cubic Laves phase Cu2Mg, 10 GPa by GGA-PBEsol => cell volume per atom 12.9 Å³/atom; vs experiment: Cu2Mg (Fd-3m) at ambient pressure: volume 14.42 Å³/atom (diffraction)
Ga2Ca3O5Cl2 [I4/mmm], ε_[110] = +1%, uniaxial by SevenNet-0+D3(BJ) (machine-learned potential) => cell volume per atom 14.1 Å³/atom
rhombohedral LaAlO3 [R-3c] by SevenNet-l3i5 (machine-learned potential) => cell volume per atom 11.1 Å³/atom; vs experiment: volume 10.85 Å³/atom (diffraction)
NbMg14Na [P-6m2], ε_biax = -1.5% in the (11-20) plane by PET-OMAD-S (machine-learned potential) => cell volume per atom 21.6 Å³/atom
Sr2HfTiO6 [I4/m], +0.8% biaxial strain in the (110) plane by GGA-PBEsol => cell volume per atom 12.8 Å³/atom
GeSi2N4 [Pm], -2% biaxial strain in the (001) plane by GGA-PBE => cell volume per atom 11.1 Å³/atom
C11b Zr2Cu by EAM (force field) (remark: doubtful: it relaxed to a cell whose proportions differ from the given one's by over 8%) => cell volume per atom 18.4 Å³/atom; vs experiment: volume 19.33 Å³/atom (diffraction)
Co4GeSi3 [R3], +0.75% biaxial strain in the (0001) plane by GFN1-xTB (tight binding) => cell volume per atom 11.7 Å³/atom